Computed values

## Co3NiCu2 (Cm), -1% uniaxial strain along [010]
DFT (PBE) results
mean atomic volume: 11 Å3/atom

## sc As
MACE-MPA-0 (machine-learned potential) results
mean atomic volume: 20 Å3/atom
measured: As (R-3m): volume = 21.30 Å³/atom (4 K, diffraction)

## K (Im-3m)
PBE+D3(BJ) results
mean atomic volume: 69 Å3/atom
measured: volume = 71.77 Å³/atom (66 K, diffraction)

## W₂Co₂CuAl₃ (Pmmm, no. 47), at a pressure of 4 GPa
DFT (PBEsol) results
mean atomic volume: 13 Å3/atom

## NaSn₃ (Pm3̄m, no. 221), uniaxial [001] strain of -2.4%
r2SCAN meta-GGA results
mean atomic volume: 26 Å3/atom

## Bi₂Sb₂Se₃Te₃ (Cm, no. 8)
PBE+D3(BJ) results
mean atomic volume: 30 Å3/atom

## cubic BaFeO3 (Pm-3m), spins ferromagnetic
BLYP results
mean atomic volume: 13 Å3/atom
measured: BaFeO3 (R3m): volume = 13.08 Å³/atom (293 K, diffraction)

## MgCo₆Ge₃Si₃ (P6̄m2, no. 187), at a pressure of 3 GPa
DFT (PBE) results
mean atomic volume: 12 Å3/atom

## In2PN (P-4m2)
DFT-LDA results
mean atomic volume: 20 Å3/atom

## Zr₅CuPb₃ (P6₃/mcm, no. 193), ε_biax = -1% in the (0001) plane
EAM (force field) results
remark: doubtful: it relaxed to a cell whose proportions differ from the given one's by over 8%
mean atomic volume: 26 Å3/atom

## LiYS₂ (R3̄m, no. 166)
PET-OMat-S (machine-learned potential) results
mean atomic volume: 20 Å3/atom

## K₂AgGaH₆ (Fm3̄m, no. 225), at a pressure of 3 GPa
DFT (PBE) results
mean atomic volume: 12 Å3/atom

## ZrPtSi₂ (Pmc2₁, no. 26)
DFT (PBEsol) results
mean atomic volume: 16 Å3/atom

## PbAl₂ZrO₆ (P4/mmm, no. 123), at a pressure of 4 GPa
DFT (PBEsol) results
mean atomic volume: 10 Å3/atom

## HfZr₂TiSi₄ (Pm, no. 6)
vdW-DF2 results
mean atomic volume: 18 Å3/atom

## AlB₃N₃As (P3m1, no. 156), at a pressure of 1 GPa
PBE+D3(BJ) results
mean atomic volume: 11 Å3/atom

## CrO₂ (Pnma, no. 62), spins antiparallel between neighbouring (010) planes
DFT (PBEsol) results
mean atomic volume: 10 Å3/atom
measured: CrO2 (P42/mnm): volume = 9.50 Å³/atom (diffraction)

## CSi₃ (R3m, no. 160)
DFT-LDA results
mean atomic volume: 14 Å3/atom

## Hf₃ZrO₈ (P4̄2m, no. 111), ε_biax = +1% in the (001) plane
DFT (PBE) results
mean atomic volume: 11 Å3/atom

## Si₂C (Fd3̄m, no. 227)
PET-OMat-S (machine-learned potential) results
mean atomic volume: 11 Å3/atom

## FeYAsS (P4/nmm), no spin
DFT (PBE) results
mean atomic volume: 18 Å3/atom

## Li₂AgBi (F4̄3m, no. 216)
PET-OMat-S (machine-learned potential) results
mean atomic volume: 20 Å3/atom
measured: volume = 19.10 Å³/atom (diffraction)

## LiSrLaHf₃O₉ (P3m1, no. 156)
MACE-MPA-0 (machine-learned potential) results
mean atomic volume: 14 Å3/atom

## Ni₂SbBr (P6̄m2, no. 187)
r2SCAN meta-GGA results
remark: doubtful: it relaxed to a cell whose proportions differ from the given one's by over 8%
mean atomic volume: 18 Å3/atom